DFT results

revPBE gives ErSi2 (space group P6/mmm, hexagonal) a lattice parameter along the a axis of 4.117 Å and a length of lattice vector c of 3.904 Å. As measured, ErSi2 (P6/mmm) has a = 3.799, c = 4.089 Å (AlB2 type). vdW-DF2 gives spinel Ti2LiO4 (space group Fd-3m, cubic) a lattice parameter along the a axis of 8.556 Å. When Ti2LiO4 (Fd-3m) is measured, a = 8.405 Å (spinel, powder X-ray diffraction). revPBE+D3 gives Co2Si (space group Pnma, orthorhombic) a lattice parameter along the a axis of 4.780 Å, a b lattice parameter of 3.659 Å and a length of lattice vector c of 6.943 Å. Measurements on Co2Si (Pnma) find a = 4.906, b = 3.729, c = 7.09 Å (powder, Guinier X-ray diffraction, on the paper's own axes). PBEsol gives Sc5Ge3 (space group P6_3/mcm, hexagonal) a lattice parameter along the a axis of 7.877 Å and a length of lattice vector c of 5.820 Å. Experiment gives it a = 7.94, c = 5.88 Å (hexagonal). PBEsol predicts that Li2EuGeS4 (space group I-42m) has a lattice parameter along the a axis of 6.491 Å and a length of lattice vector c of 7.467 Å. Experiment gives it a = 6.545, c = 7.696 Å. HSEsol predicts that Al2FeO4 (space group Fd-3m, cubic) has a lattice parameter along the a axis of 8.084 Å. When it is measured, a = 8.14 Å (spinel). B3LYP predicts that tetragonal InTlTe2 has a lattice parameter along the a axis of 9.016 Å and a length of lattice vector c of 7.476 Å. When InTlTe2 (I4/mcm) is measured, a = 8.48, c = 7.189 Å (tetragonal TlSe-type (B37), powder, X-ray diffraction). r²SCAN+D4 predicts that Sn3MgCs2Se8 (space group P2_12_12_1, orthorhombic) has a lattice parameter along the a axis of 7.967 Å, a b lattice parameter of 12.867 Å and a length of lattice vector c of 18.577 Å. As measured, it has a = 7.905, b = 12.766, c = 18.474 Å (293 K, diffraction, on the paper's own axes). LDA gives RbPSe6 (space group Pca21) a lattice parameter along the a axis of 11.529 Å, a b lattice parameter of 6.631 Å and a length of lattice vector c of 10.955 Å. When RbPSe6 (Pca21) is measured, a = 11.776, b = 6.858, c = 11.46 Å (293 K, diffraction, on the paper's own axes). vdW-DF2 gives orthorhombic OsB2 (space group Pmmn) a lattice parameter along the a axis of 2.944 Å, a b lattice parameter of 4.763 Å and a length of lattice vector c of 4.158 Å. Measurements on it find a = 2.873 Å (powder XRD, on the paper's own axes). revTPSS predicts that NdTe2 (space group P4/nmm, tetragonal) has a lattice parameter along the a axis of 4.465 Å and a length of lattice vector c of 9.112 Å. When it is measured, a = 4.377, c = 9.06 Å (Cu2Sb type). SCAN gives bismuthinite (Bi2S3) (space group Pnma, orthorhombic) a lattice parameter along the a axis of 11.545 Å, a b lattice parameter of 3.996 Å and a length of lattice vector c of 11.142 Å. As measured, Bi2S3 (Pnma) has a = 11.269, b = 3.972, c = 11.129 Å (diffraction, on the paper's own axes). r²SCAN+rVV10 predicts that chalcopyrite AlAgS2 (space group I-42d, tetragonal) has a lattice parameter along the a axis of 5.709 Å and a length of lattice vector c of 10.289 Å. As measured, AlAgS2 (I-42d) has a = 5.707, c = 10.28 Å (chalcopyrite, 298 K). r²SCAN predicts that Fe4Bi2O9 (space group Pbam, orthorhombic) has a lattice parameter along the a axis of 8.012 Å, a b lattice parameter of 8.450 Å and a length of lattice vector c of 6.006 Å. Measurements on it find a = 7.976, b = 8.444, c = 6.006 Å (orthorhombic Pbam, 300 K, neutron powder diffraction, on the paper's own axes). vdW-DF2 gives monoclinic As2Te3 a lattice parameter along the a axis of 15.337 Å, a b lattice parameter of 4.233 Å, a length of lattice vector c of 10.796 Å and a β of 96.61 deg. Experimentally, it has a = 14.4 Å (300 K, on the paper's own axes). BLYP predicts that calcite-type VBO3 (space group R-3c, rhombohedral) has a lattice parameter along the a axis of 4.675 Å and a length of lattice vector c of 14.867 Å. Experimentally, it has a = 4.573, c = 14.32 Å (diffraction). vdW-DF2 gives CsSc(SeO3)2 (space group Pnma) a lattice parameter along the a axis of 17.961 Å, a b lattice parameter of 5.768 Å and a length of lattice vector c of 7.101 Å. When it is measured, a = 17.48, b = 5.604, c = 6.992 Å (298 K, diffraction, on the paper's own axes). r²SCAN predicts that L12 Pt3Cr (space group Pm-3m, cubic) has a lattice parameter along the a axis of 3.900 Å. In experiments on it, a = 3.873 Å (diffraction). PBE0 gives HgF (space group I4/mmm) a lattice parameter along the a axis of 3.814 Å and a length of lattice vector c of 10.878 Å. As measured, it has a = 3.67, c = 10.9 Å (D3_1 type). optB86b-vdW predicts that ErSi (space group Cmcm, orthorhombic) has a lattice parameter along the a axis of 4.207 Å, a b lattice parameter of 10.382 Å and a length of lattice vector c of 3.787 Å. As measured, it has a = 4.19, b = 10.35, c = 3.78 Å (diffraction, on the paper's own axes). r²SCAN0 predicts that CsTmCdTe3 (space group Cmcm) has a lattice parameter along the a axis of 4.481 Å, a b lattice parameter of 17.085 Å and a length of lattice vector c of 11.752 Å. When CsTmCdTe3 (Cmcm) is measured, a = 4.457, b = 16.824, c = 11.696 Å (293 K, diffraction, on the paper's own axes). PBE predicts that Zn2Te3O8 (space group C2/c, monoclinic) has a lattice parameter along the a axis of 12.918 Å, a b lattice parameter of 5.290 Å, a length of lattice vector c of 12.112 Å and a β of 100.03 deg. As measured, it has a = 12.681, b = 5.2, c = 11.786 Å (single crystal, single-crystal X-ray diffraction, on the paper's own axes). r²SCANh predicts that Ni31Si12 (space group P321, trigonal) has a lattice parameter along the a axis of 6.559 Å and a length of lattice vector c of 12.150 Å. Experimentally, it has a = 6.671, c = 12.288 Å (hexagonal, X-ray diffraction). LAK predicts that Cr2MgO4 (space group Cmcm, orthorhombic) has a lattice parameter along the a axis of 2.856 Å, a b lattice parameter of 9.597 Å and a length of lattice vector c of 9.758 Å. Experimentally, it has a = 2.851, b = 9.489, c = 9.679 Å (powder, X-ray diffraction, on the paper's own axes).